Simulation summary

| Formula | Symmetry | System | Functional | Remark | Result | experiment |
|---|---|---|---|---|---|---|
| monoclinic Mo4S6TeSe | Cm | neutral S antisite on the Mo site (site 4 of 4), 24-atom cell, μ_i = μ_i(pure element) | rVV10 | doubtful: it includes the strain energy of another functional's geometry | formation energy 4.75 eV | - |
| trigonal In5AlN6 | P3m1 | Pb dopant on an In site (site 1 of 5), 1 out of 15 | PBE | doubtful | substitution energy 1.73 eV | - |
| HfSnS3Se | P3m1 | - | r²SCAN+D3(BJ) | - | lattice constant a 3.671 Å; cell length c 11.96 Å | - |
| trigonal LiGaS2 | P-3m1 | (10-10)-oriented surface, t_film = 15.3 Å | PBE+D3(BJ) | - | ionisation energy 6.24 eV | - |
| monoclinic ScNb3Re2 | Cm | Zr dopant on a Sc site, 1 out of 6 | PBE | - | lattice constant a 9.310 Å; b-axis length 5.303 Å; cell length c 5.476 Å; ⟨d⟩ from the doped site to its 16 NNs 3.187 Å; volumetric strain based on volume per atom 0.101 % | - |
| hexagonal close-packed Rh | - | (0001)-oriented surface, t_film = 11.0 Å | LDA | - | mean density of states in a window of roughly ±0.2 eV centred on E_F 1.761 states/eV per atom | - |
| 4H-Ag | - | - | PBEsol | - | lattice constant a 2.852 Å; cell length c 9.443 Å; crystallographic density D_x 10.77 g/cm³; average distance from each atom to its closest neighbor 2.852 Å; shortest interatomic distance 2.852 Å | a = 2.886, c = 10 Å (diffraction); Ag (Fm-3m): density 10.5 g/cm³ (pure) |
| PtSb2 | P-3m1 | (10-10) surface, 6.9 Å film | PBE | - | vacuum work function 4.49 eV | - |
| cubic NaI | F-43m | - | PET-OMat-S (machine-learned potential) | - | volume 46.0 Å³ per atom | NaI (Fm-3m): volume 33.90 Å³/atom (diffraction) |
| FeB-type YNi | - | (010)-oriented surface, t_film = 8.2 Å | PBEsol | - | average distance from each atom to its closest neighbor 2.545 Å; slab thickness d between the centres of the outermost atoms 6.021 Å; shortest interatomic distance 2.350 Å | - |
| tetragonal NaTaSO2 | P4/mmm | - | SevenNet-l3i5 (machine-learned potential) | - | volume 15.8 Å³ per atom | - |
| monoclinic In2GaAlN4 | Pm | Si dopant on a Ga site, 1 out of 4 | PBE | - | lattice constant a 5.465 Å; b-axis length 3.331 Å; cell length c 5.864 Å; ⟨d⟩ from the doped site to its 4 NNs 1.794 Å; volumetric strain based on volume per atom -0.710 % | - |
| HfZrTi2O8 | C222 | - | r²SCAN+rVV10 | doubtful: it includes the strain energy of another functional's geometry | formation energy -3.61 eV per atom | - |
| monoclinic HfSnS4 | P2_1 | (100)-oriented surface, t_film = 6.2 Å | HSE06@PBE | - | theoretical lowest direct band-gap energy E_dir 2.452 eV | - |
| IrO2 | P42/mnm | (001) surface, 4.8 Å film | PBE | - | vacuum work function 4.81 eV | - |
| alpha-HAlO2 | - | (010)-oriented surface, t_film = 7.1 Å | MACE-MPA-0 (machine-learned potential) | - | E_surf 1.56 J m⁻² | HAlO2 (boehmite, Cmcm): mean surface energy 0.5 J/m² (surface enthalpy) |
| monoclinic HfZr2TiSi4 | Pm | Mn dopant on a Zr site (site 1 of 2), 1 out of 8 | PBE | - | lattice constant a 5.215 Å; b-axis length 3.749 Å; cell length c 6.836 Å; ⟨d⟩ from the doped site to its 7 NNs 2.644 Å; volumetric strain based on volume per atom -1.468 % | - |
| orthorhombic RuNiGe2 | Pmc2_1 | (010)-oriented surface, t_film = 6.2 Å | PBEsol | - | E_surf 2.73 J m⁻² | - |
| TiCrP | P-62m | (10-10) surface, 16.6 Å film | LDA | doubtful: it includes the strain energy of another functional's geometry | E_surf 3.12 J m⁻² | - |
| orthorhombic Pb5S3Se2 | Immm | (010)-oriented surface, t_film = 6.1 Å | r2SCAN | - | CBM depth below vacuum 2.71 eV | - |
| CoAgAl4 | R-3m | Pd substituting for Co, 1 in 4 | LDA | - | mean density of states in a window of roughly ±0.4 eV centred on E_F 0.462 states/eV per atom | - |
| trigonal ZnSiN2 | P3m1 | (11-20)-oriented surface, t_film = 4.6 Å | PBEsol | - | theoretical lowest direct band-gap energy E_dir 1.187 eV | - |
| monoclinic Ge2Sb2Te5 | Cm | (010)-oriented surface, t_film = 9.0 Å | PET-MAD-S 1.6 (machine-learned potential) | - | E_surf 0.21 J m⁻² | - |
| SrFePdGe2 | I-4m2 | (100) surface, 4.2 Å film | PBEsol | - | E_surf 1.21 J m⁻² | - |